Simulation summary

At the rSCAN level, Ti3GaC [Pm-3m, #221] shows a calculated band gap of 0.00 eV.

In the lab, LaCuS2 (P21/c) shows a volume of 20.86 Å³/atom (diffraction). According to r2SCAN+SOC, LaCuS2 [P3m1, #156] has a volume of 22.8 Å³ per atom.

According to r2SCAN, BaMgPH [P63mc, #186] has a lowest zone-centre optic mode frequency (negative when imaginary) of 67.73 1/cm, an average high-frequency dielectric constant of 6.071 and a long-wavelength index of refraction (isotropic average) of 2.464.

At the optPBE-vdW level, CaAl2C2 [P-3m1, #164] shows a CBM effective mass of 0.40 m_0.